Computed values

F4ORhV in P-1 by r2SCAN+U → volume 11.7 Å³/atom
GeMn2Se5 in P21/m by r2SCAN+rVV10 → energy of formation -0.55 eV/atom
trigonal Bi2Ge2Te5 by r2SCAN+D4 → energy of formation -0.15 eV/atom; vs experimental value: formation enthalpy -210 kJ/mol (powder, 298 K, EMF of concentration cells)
HgTeS3 in P21 by HSE06 hybrid DFT → calculated band gap 2.36 eV
BeOsSi in Pnma by r2SCAN meta-GGA → volume 11.4 Å³/atom
K5P3Si in P21/c by LAK → density 2.08 g/cm³, energy above competing phases 52 meV/atom
BaF5Ru in P21/c by PBEsol+DMFT at 600 K, paramagnetic → largest instantaneous local moment along one axis by DMFT 1.25 μB, paramagnet's largest lasting local moment along one axis by DMFT 0.96 μB, gap of the paramagnet by DMFT 1.4 eV
tetragonal cesium azide by HSE06 hybrid DFT → calculated least direct gap 5.49 eV
Ni2Pd15Sr7 in P-3m1 by r2SCAN meta-GGA (remark: the magnetic order is undecided) → largest atomic moment 0.81 μB, magnetisation 0.00 T, size of the spin polarisation at Fermi level 0.00 %, lead of parallel spins over the best other order -3 meV per magnetic atom
D019 Co3Ti by r2SCAN meta-GGA → largest atomic moment 1.44 μB, magnetisation 0.80 T, size of the spin polarisation at Fermi level 80 %
monoclinic GaAlO3 in C2/m by AFQMC on cohesion (against r2SCAN) → correction by AFQMC to the cohesive energy 0.01 eV per atom
Bi4O5S in C2/c by r2SCAN+rVV10 → calculated least direct gap 2.16 eV
MgO5SiTe in P-1 by r2SCAN+rVV10 → density 4.17 g/cm³, energy above competing phases 117 meV/atom, cohesive energy 5.19 eV/atom
B2Co2MgNi7O14 in P2/m by HSE06 hybrid DFT (remark: the magnetic order is undecided) → net moment 0.08 μB/atom
AuO2Sb in C2/c by r2SCAN+rVV10 → net moment 0.00 μB/atom
Fe3MnV4 in P4/mmm by r2SCAN meta-GGA → density 7.14 g/cm³, energy above competing phases 24 meV/atom, cohesive energy 4.60 eV/atom, states at Fermi level 0.43 per eV per atom